DFT results

When Rh-site Ag (Ag<sub>Rh</sub>) in AlZnRhIr (F-43m, No. 216) (substitution level 1/8) is calculated with r²SCAN, the density of states within about 0.4 eV of the Fermi level is 0.247 states/eV per atom.
We ran r²SCAN on P substituting for Se in InAlSe2 (I4/mcm) (1 in 16) and found that its lattice constant a is 8.167 Å, its lattice constant c is 6.056 Å, its mean distance from the doped site to its 2 nearest neighbours is 2.330 Å and its change in volume per atom is -1.908 %.
We ran r²SCAN on a neutral S monovacancy (V<sub>S</sub>) (site 2 of 2) in La<sub>6</sub>SiP<sub>2</sub>S<sub>3</sub> (C2/m, No. 12) (supercell of 36 atoms) and found that its density of states within about 0.4 eV of the Fermi level is 0.399 states/eV per atom.
We ran HSE06 on neutral antisite Zn on the Cu sublattice (Zn<sub>Cu</sub>) in Zn<sub>3</sub>Cu<sub>2</sub>Ca (P6/mmm, No. 191) (36-atom cell, μ<sub>i</sub> = μ<sub>i</sub>(pure element)) (remark: doubtful: it includes the strain energy of another functional's geometry) and found that its defect formation energy is 0.0 eV.
When a sheet of HfZrS2Te2 (P2/m) (3 layers) is calculated with r2SCAN+D3(BJ)-ATM, the cleavage energy is 0.3 J/m².
We ran PET-OMAD-S (machine-learned potential) on GaIn<sub>2</sub>BSb<sub>4</sub> (Pm, No. 6) and found that its volume is 28 Å³ per atom.
When the (010) surface of InCsBr<sub>3</sub> (P-1, No. 2) (film thickness 7.5 Å) is calculated with MS1, the ionization potential is 5.8 eV.
When B2 RuV is calculated with PBEsol, the volume is 13 Å³ per atom. Experimentally, it has a volume of 13.50 Å³/atom (diffraction).
When the (100) surface of Sn<sub>2</sub>Pd<sub>2</sub>Ba (P4/nmm, No. 129) (film thickness 4.7 Å) is calculated with HISS+SOC, the work function is 3.7 eV.
We ran MS0 on a neutral Mg interstitial in Mg3Ga (P-6m2) (48-atom cell) and found that its density of states within about 0.4 eV of the Fermi level is 0.376 states/eV per atom.
We ran vdW-DF3-opt1 on Bi substituting for Si (next to 1 Ir, 4 Ni and 4 Pd) in IrPdNi2Si2 (P4mm) (1 in 8) (remark: doubtful: it includes the strain energy of another functional's geometry) and found that its substitution energy is 2.9 eV.
When PtTi<sub>10</sub>Sb<sub>5</sub> (I422, No. 97) is calculated with HSE06, the density of states within about 0.4 eV of the Fermi level is 0.525 states/eV per atom.